Simulation summary

Formula  Space group  Method  Remark  Average volume per atom [A^3/atom]  experimental value
ordered Zr0.5Ti0.5CuSi2  P4mm, tetragonal  PET-OMAD-S (machine-learned potential)  -  14  -
Ti4Co5Cu  P4/mmm  EAM (force field)  doubtful: it relaxed to a cell whose proportions differ from the given one's by over 8%  14  -
VW2Si6  C222, orthorhombic  r²SCAN  -  13  -
TiS  I41md  SevenNet-0 (machine-learned potential)  -  15  TiS (R-3m): volume 14.86 Å³/atom (diffraction)
BaSeP2O8  C2/m, monoclinic  GGA-PBEsol  -  14  -
VPt5Ni6  Immm, orthorhombic  PET-OMat-S (machine-learned potential)  -  13  -
Ti5Ge  Cmmm, orthorhombic  r²SCAN  -  16  -
Pd3Ag2Sb  P2/m, monoclinic  GGA-PBEsol  -  16  -
Sc3TiPd4  Fmmm, orthorhombic  GGA-PBEsol  -  17  -
V11Ru  Immm, orthorhombic  GGA-PBEsol  -  13  -
SrZrO3  Pmc2_1, orthorhombic  BLYP  -  15  SrZrO3 (Pnma): volume 13.79 Å³/atom (diffraction)
Ag2CdPbTe4  Fmm2  GGA-PBEsol  -  34  -